Li2CuN (space group P3m1) | PET-MAD-S 1.6 (machine-learned potential) (remark: without LO-TO splitting) | highest phonon wavenumber at q = 0 (without LO–TO splitting) 726 cm-1
half-Heusler TiNiSn (space group F-43m), +2.25% biaxial strain in the (001) plane, other dimensions held | rev-vdW-DF2 (remark: without LO-TO splitting) | highest phonon wavenumber at q = 0 (without LO–TO splitting) 229 cm-1 [experimental value: unstrained TiNiSn (F-43m): highest zone-centre phonon = 255 cm⁻¹ (Raman spectroscopy)]
InGa₃As₂Sb₂ (space group P3m1, No. 156), (0001) in-plane biaxial strain of +2.4% | DFT (PBE) (remark: without LO-TO splitting) | highest phonon wavenumber at q = 0 (without LO–TO splitting) 229 cm-1
AgIn (space group Pm-3m) | DFT (PBE) (remark: without LO-TO splitting) | highest phonon wavenumber at q = 0 (without LO–TO splitting) 93 cm-1
InScAl₂O₆ (space group P2₁/c, No. 14), (001) in-plane biaxial strain of +0.5% | PET-MAD-S 1.6 (machine-learned potential) (remark: without LO-TO splitting) | highest phonon wavenumber at q = 0 (without LO–TO splitting) 805 cm-1
PbSiC₂ (space group P6₃mc, No. 186) | PET-OMat-S+D3(BJ) (machine-learned potential) (remark: without LO-TO splitting) | highest phonon wavenumber at q = 0 (without LO–TO splitting) 891 cm-1
cobalt monosilicide (space group Pm3̄m, No. 221), at the lattice parameters of OsSi | PET-OMat-S (machine-learned potential) (remark: without LO-TO splitting) | highest phonon wavenumber at q = 0 (without LO–TO splitting) 129 cm-1 [experimental value: unstrained CoSi (B20 cubic, P213): highest zone-centre phonon = 423.4 cm⁻¹ (single crystal, 40 K, inelastic neutron scattering)]
InAuO (space group P4/mmm, No. 123) | DFT (PBEsol) (remark: without LO-TO splitting) | highest phonon wavenumber at q = 0 (without LO–TO splitting) 273 cm-1
InAl₄Sb₅ (space group R3m, No. 160) | MACE-MPA-0 (machine-learned potential) (remark: without LO-TO splitting) | highest phonon wavenumber at q = 0 (without LO–TO splitting) 289 cm-1
Cd₆S₄TeSe (space group R3, No. 146) | Stillinger-Weber (force field) (remark: without LO-TO splitting) | highest phonon wavenumber at q = 0 (without LO–TO splitting) 364 cm-1
Ti2V2WMo (space group C2/m) | SevenNet-0 (machine-learned potential) (remark: without LO-TO splitting) | highest phonon wavenumber at q = 0 (without LO–TO splitting) 205 cm-1
GaAlAs2 (space group P-4m2), -1.5% biaxial strain in the (001) plane | DFT (PBEsol) (remark: without LO-TO splitting) | highest phonon wavenumber at q = 0 (without LO–TO splitting) 394 cm-1
Sn₂SSe, free-standing 2D crystal, at the lattice parameters of Pb₂SSe | DFT (PBE) (remark: without LO-TO splitting) | highest phonon wavenumber at q = 0 (without LO–TO splitting) 267 cm-1
B2 ScAl, (001) in-plane biaxial strain of -1.5% | optB88-vdW (remark: doubtful: differences from other cells or methods may come from unequal k-meshes, smearings or other settings; without LO-TO splitting) | highest phonon wavenumber at q = 0 (without LO–TO splitting) 269 cm-1
Cd3Hg3S4Se2 (space group Cm) | SevenNet-0 (machine-learned potential) (remark: without LO-TO splitting) | highest phonon wavenumber at q = 0 (without LO–TO splitting) 263 cm-1
tungsten disulfide, free-standing 2D crystal, under an in-plane biaxial strain of +3% | DFT (PBE) (remark: without LO-TO splitting) | highest phonon wavenumber at q = 0 (without LO–TO splitting) 414 cm-1
AuCu₅Sn₄Bi₂ (space group Cm, No. 8) | PET-OMAD-S (machine-learned potential) (remark: without LO-TO splitting) | highest phonon wavenumber at q = 0 (without LO–TO splitting) 235 cm-1
ZnCdGaIn₃O₈ (space group R3m, No. 160) | r2SCAN+D3(BJ) (remark: without LO-TO splitting) | highest phonon wavenumber at q = 0 (without LO–TO splitting) 663 cm-1
InBNP (space group P3m1, No. 156) | PET-OMAD-S+D3(BJ) (machine-learned potential) (remark: without LO-TO splitting) | highest phonon wavenumber at q = 0 (without LO–TO splitting) 808 cm-1
Cu4SbAs (space group P4mm) | PET-MAD-S 1.6 (machine-learned potential) (remark: without LO-TO splitting) | highest phonon wavenumber at q = 0 (without LO–TO splitting) 209 cm-1
Sb₂GaP₂As (space group P3m1, No. 156) | PET-MAD-S 1.6 (machine-learned potential) (remark: without LO-TO splitting) | highest phonon wavenumber at q = 0 (without LO–TO splitting) 355 cm-1
SrAg₂ZrSn₂ (space group R3m, No. 160) | MACE-MPA-0 (machine-learned potential) (remark: without LO-TO splitting) | highest phonon wavenumber at q = 0 (without LO–TO splitting) 160 cm-1
TaNbN (space group Cm) | PET-OMAD-S (machine-learned potential) (remark: without LO-TO splitting) | highest phonon wavenumber at q = 0 (without LO–TO splitting) 595 cm-1
h-boron nitride, ε_[112̄0] = -1.6%, uniaxial | rev-vdW-DF2 (remark: without LO-TO splitting) | highest phonon wavenumber at q = 0 (without LO–TO splitting) 1390 cm-1 [experimental value: unstrained BN (hexagonal, P63/mmc): highest zone-centre phonon = 1370 cm⁻¹ (Lorentz oscillator parameters from literature infrared data)]